DFT results

We ran r2SCAN on Cs2I5Br (Cm) and found that its r2SCAN high-frequency relative permittivity is 4.16. We ran r2SCAN+rVV10 on the sodium europium chloride NaEuCl4 (#2) and found that its mass density is 3.49 g cm⁻³, its formation energy with respect to competing phases is 30 meV/atom and its cohesive energy Ec is 3.75 eV per atom. When BaPtBi intermetallic (#194) is calculated with r2SCAN+rVV10, the formation energy per atom is -0.85 eV per atom. When the thallium copper sulfide TlCu6S4 (#139) is calculated with r2SCAN, the formation energy per atom is -0.26 eV per atom. When niobium oxide dibromide (NbOBr2) (#5) (gap: HSE06, wavelength: 589, thickness: 500) is calculated with r2SCAN with independent particles and HSE06's gap, where absorption reaches 1 per μm (remark: by direct transitions alone, 0.33 eV above the indirect gap), the optical absorption edge taken at α = 1 μm⁻¹ is 2.06 eV. We ran vdW-DF-cx on the yttrium bismuth telluride YBiTe2 (#63) and found that its mass density is 7.72 g cm⁻³, its formation energy with respect to competing phases is 66 meV/atom and its D(EF) is 0.31 per eV per atom. When Nd2InGe2 (P4/mbm) is calculated with r2SCAN, the atomic volume is 24.8 A^3/atom. In experiments on Nd2InGe2 (P4/mbm), the volume is 24.30 Å³/atom (diffraction). We ran r2SCAN on lithium antimonate (LiSbO3) (#52) and found that its magnetic moment is 0.00 μB/atom. We ran r2SCAN+rVV10 on the rubidium yttrium copper selenide RbY2CuSe4 (#63) and found that its electron effective mass for density of states calculations is 0.89 m_e, its lightest principal electron mass is 0.30 m_e, its heaviest principal electron mass is 2.26 m_e, its CB to CB+1 separation ΔE at the CBM k-point is 0.17 eV, its hole density-of-states effective mass is 0.89 m_e and its hole effective mass in the lightest direction is 0.35 m_e. We ran r2SCAN on the potassium magnesium bismuth arsenide KMg4BiAs2 (#123) and found that its atomic volume is 28.0 A^3/atom. We ran r2SCAN on antiperovskite TlSc3C and found that its mass density is 6.25 g cm⁻³, its formation energy with respect to competing phases is -134 meV/atom, its cohesive energy Ec is 5.12 eV per atom and its D(EF) is 0.06 per eV per atom. We ran HSE06 on Cs4BeAs2 (R-3m) and found that its computed band gap is 1.50 eV. We ran PBEsol, Reuss's bound at 300 K on ordered Sr0.5Ca0.5Tl8 (#123) and found that its PBEsol Reuss bulk modulus KR at 300 K is 31.4 GPa. When CdTl6Sb (Fm-3m) is calculated with r2SCAN, the magnetic moment is 0.00 μB/atom. We ran r2SCAN on ScPdCu4 (F-43m) and found that its formation energy per atom is -0.35 eV per atom. When scandium bismuthide (ScBi) (#194) is calculated with r2SCAN+rVV10, the magnetic moment is 0.00 μB/atom. We ran r2SCAN, from the Fermi surface on the vanadium molybdenum phosphide VMo2P (#121) and found that its mean plasma energy ħω_p is 1.89 eV. When the bismuth indium selenide BiInSe3 (#11) is calculated with HSE06 with spin-orbit coupling, the HSE06 VBM valley splitting is 0.000 meV. We ran r2SCAN+rVV10 on ordered Ba2NI0.5Br0.5 (#166) and found that its atomic volume is 30.0 A^3/atom. When Sc2CBr2 (#164) is calculated with a calculation of effective masses (r2SCAN on HSE06+D3's structure, without spin-orbit coupling), the hole effective mass in the lightest direction is 0.73 m_e, the hole effective mass in the heaviest direction is 6.81 m_e, the splitting between the top two valence bands at the VBM is 0.00 eV, the closest approach in energy of the next band to the lowest conduction band in the vicinity of the CBM is 3.02 eV and the minimum VB1–VB2 splitting over states near the VBM is 0.00 eV. When Cu3Au-type PbPt3 is calculated with r2SCANh, the magnetic moment is 0.00 μB/atom. We ran HSE06 on AcBN2 (#36) and found that its computed band gap is 3.03 eV. When the potassium tin arsenide K2SnAs2 (#72) is calculated with r2SCAN+rVV10, from the elastic constants, the longitudinal sound velocity vl (polycrystalline average) is 3.10 km/s, the polycrystalline shear wave velocity vs is 1.53 km/s and the ΘD (elastic) is 154 K. We ran Boltzmann equation in PET-MAD, on a structure that the potential relaxed and DFT didn't on the sodium cobalt gold oxide NaCo2AuO4 (#187) (temperature: 300) and found that its wave-like tunneling fraction of κL at 300 K from the Boltzmann transport equation with a machine learning potential is 0.0 %, its relative weight of the four-phonon channel in the scattering of phonons that carry heat, from MLIP-based Boltzmann transport at 300 K is 7 % and its κ-weighted median phonon MFP (MLIP, BTE, 300 K) is 48.6 nm. We ran r2SCAN+rVV10 on the thallium indium chloride TlInCl2 (#38) and found that its formation energy per atom is -1.10 eV per atom. We ran r2SCAN+rVV10 on Zn2GeSe4 (#121) and found that its formation energy per atom is -0.60 eV per atom. When TaNb (Cmme) is calculated with isotropic Eliashberg theory in PBEsol, the isotropic Eliashberg Tc is 11.1 K. We ran r2SCAN on half-Heusler lithium zinc nitride and found that its mass density is 4.96 g cm⁻³ and its formation energy with respect to competing phases is -94 meV/atom. In experiments on LiZnN (F-43m), the density is 4.61 g/cm³ (antifluorite type). We ran PBEsol, quasi-harmonic to first order on NaMg4Tl4Pb intermetallic (#83) and found that its PBEsol coefficient of linear thermal expansion (CLTE) at 300 K, averaged over the three axes is 29.1 ×10⁻⁶ K⁻¹, its Grüneisen γ (PBEsol, 300 K) is 1.81 and its isochoric thermal pressure coefficient at 300 K calculated with the PBEsol functional is 3.00 MPa/K. When the sodium calcium beryllium arsenide NaCaBe4As4 (#65) is calculated with r2SCAN+rVV10, the magnetic moment is 0.00 μB/atom. When BaMg4Hg5 intermetallic (#123) is calculated with r2SCAN+rVV10, the photon-energy span of the hyperbolic band is 0.00 eV, the CIELAB chroma is 9, the lightness index L* is 92, the CIELAB red–green component is 0.00, the colour coordinate b* is 9 and the smallest principal plasma frequency ħω_p is 4.03 eV. When arsenolite (As4O6) (Fd-3m) is calculated with r2SCAN+D4, the mass density is 3.96 g cm⁻³ and the formation energy with respect to competing phases is 9 meV/atom. Experimentally, it has a density of 3.87 g/cm³ (cubic).